Calculated properties

## D03 LaMg₃
r2SCAN results
volume: 26.4 Å³ per atom
experimental value: volume = 26.16 Å³/atom (diffraction)

## intermetallic Sc₂PdGa₂ in P4/mbm
r2SCAN results
absorption of a small sphere in water (400 to 700 nm): 18 μm²/μm³
absorption of a small sphere in water (700 to 1350 nm): 7.0 μm²/μm³

## tin niobium telluride SnNbTe₂ in P6̄m2, 119Sn Mössbauer spectrum
r2SCAN+rVV10 results
isomer shift against CaSnO3 or SnO2 (Sn): 3.15 mm/s
quadrupole splitting (Sn): -0.82 mm/s
field gradient Vzz (Sn): 9.89 ×10²¹ V/m²
field gradient's asymmetry (Sn): 0.00

## potassium cerium uranium sulfide K₃CeU₃S₈ in R3̄m
r2SCAN+rVV10 results
plasma frequency: 0.82 eV
rms Fermi velocity: 1.60 ×10⁵ m/s
resistivity times mean free path: 120 ×10⁻¹⁶ Ω m²
lowest plasma frequency: 0.05 eV
highest plasma frequency: 1.01 eV
resistivity times mean free path along best axis: 80.4 ×10⁻¹⁶ Ω m²

## YCuSnSe3 in Cmcm
r2SCAN results
electrons per atom (filled shells, Se 4p): 4.7
band centre from the valence band top (filled shells, Se 4p): -2.87 eV

## intermetallic CeRuSn in C2/m
r2SCAN results
remark: metallic, and in good metals electrons carry most of the heat
bulk over shear modulus: 2.03
longitudinal sound speed: 4.07 km/s
transverse sound speed: 2.22 km/s
mean sound speed: 2.48 km/s
Debye temperature: 260 K
minimum lattice thermal conductivity: 0.59 W/(m K)

## Sr2Ni4SnSi in P-3m1
r2SCAN results
remark: metallic, and in good metals electrons carry most of the heat
bulk over shear modulus: 2.27
longitudinal sound speed: 4.56 km/s
transverse sound speed: 2.40 km/s
mean sound speed: 2.68 km/s
Debye temperature: 294 K
minimum lattice thermal conductivity: 0.71 W/(m K)

## MnPt2Cu6 in C2/m
r2SCAN results
nearest neighbours (Cu–Cu): 2.50 Å
nearest neighbours (Mn–Pt): 2.60 Å